{"compound": "orthorhombic CuSbSe", "space_group": "Pbcn", "method": "r²SCAN+rVV10", "E_form [eV atom⁻¹]": -0.13}
{"compound": "rhombohedral SnGeSe2", "space_group": "R3m", "method": "HSE06", "E_form [eV atom⁻¹]": -0.27}
{"compound": "L12 Fe3Al", "observed": "Fe3Al (Fm-3m): formation enthalpy -78 kJ/mol, or -0.202 eV/atom (assessed experimental data)", "method": "r²SCAN", "E_form [eV atom⁻¹]": -0.17}
{"compound": "cubic TaVWRe", "space_group": "F-43m", "method": "r²SCAN", "E_form [eV atom⁻¹]": -0.25}
{"compound": "BiMgO(BO3)", "space_group": "Pnma", "method": "HSE06", "E_form [eV atom⁻¹]": -2.11}
{"compound": "rhombohedral Cs8HgTl4In6", "space_group": "R3c", "method": "r²SCAN+rVV10", "E_form [eV atom⁻¹]": -0.25}
{"compound": "orthorhombic BaGe2", "method": "r²SCAN+rVV10", "E_form [eV atom⁻¹]": -0.64}
{"compound": "orthorhombic AgHgZn2", "space_group": "Cmcm", "method": "r²SCAN", "E_form [eV atom⁻¹]": 0.05}
{"compound": "orthorhombic GaAl3N4", "space_group": "Pmn21", "method": "r²SCAN", "E_form [eV atom⁻¹]": -1.39}
{"compound": "monoclinic CdMn5Al4As4Se6", "space_group": "Pm", "method": "r²SCAN", "E_form [eV atom⁻¹]": -0.79}
{"compound": "cubic Ge3N4", "space_group": "P-43m", "observed": "Ge3N4 (phase not stated): formation enthalpy -63 kJ/mol", "method": "r²SCAN", "E_form [eV atom⁻¹]": 0.02}
{"compound": "orthorhombic NaCaDyZn3O6", "space_group": "P212121", "method": "r²SCAN", "E_form [eV atom⁻¹]": -2.32}